| compound | symmetry | case | functional | result | experiment |
|---|---|---|---|---|---|
| RbH | P63/mmc | - | DFT (r2SCAN) | crystallographic density Dx 2.17 g/cm^3; energy above the convex hull of competing phases 43 meV per atom | RbH (rock salt, Fm-3m): density 2.6 g/cm³ (direct determination) |
| Li2AgSn | F-43m | - | DFT-PBEsol | λ⟨ω²⟩ 159 meV²; logarithmically averaged phonon energy ħω_log 13.2 meV | - |
| Y2Os3Al7Si2 | Cmcm | - | a learned potential, at 300 K with vibrations, on a structure that the potential relaxed and DFT didn't | volume at room temperature from a machine-learned potential including vibrational effects 16.39 Å3/atom | - |
| BiPtS | Imma | - | DFT (r2SCAN) | integrated solar absorptance A_sol of an optically flat surface 38 %; daylight transmittance at a film thickness of 200 nm 0.0 % | - |
| AuCu3-type YIn3 | Pm-3m | - | DFT (r2SCAN) | calculated energy band gap 0.00 eV | band gap 0 eV (a metal, no gap) |
| MgBe4S5 | C2 | - | hybrid DFT (HSE06) | calculated energy band gap 4.12 eV | - |
| Li2TiGe2B2O10 | C2 | - | DFT (r2SCAN) | net spin moment 0.00 Bohr magnetons per atom | - |
| KAu(SO4)2 | C2/c | - | G0W0 with spin-orbit coupling | calculated energy band gap 4.19 eV | - |
| TlF-I | - | - | hybrid DFT (HSE06) | calculated energy band gap 3.77 eV | - |
| Ba2CdBi | Fm-3m | - | DFT (r2SCAN) | cell volume per atom 38.9 Å3/atom | - |
| CuBe2 | Fd-3m | compare: mixture | DFT (LDA) | LDA equilibrium volume 8.42 Å3/atom; LDA-calculated formation enthalpy ΔHf at 0 K -0.155 eV/atom | - |
| KInI2Br2 | Cc | - | r²SCAN+rVV10 | formation energy per atom -1.15 eV/atom | - |
| Pd2Zn | I4/mmm | - | DFT-PBEsol | net spin moment 0.00 Bohr magnetons per atom | - |
| Na3Al3(BO3)4 | I-43d | - | DFT (r2SCAN) | calculated minimum direct energy gap 5.61 eV | - |
| LiLa2FeO6 | R-3 | - | r²SCAN+U, averaged at 300 K | average hole effective mass 2.54 m₀ | - |
| YbAg3 | I4/mmm | - | DFT-PBE | cell volume per atom 20.8 Å3/atom | - |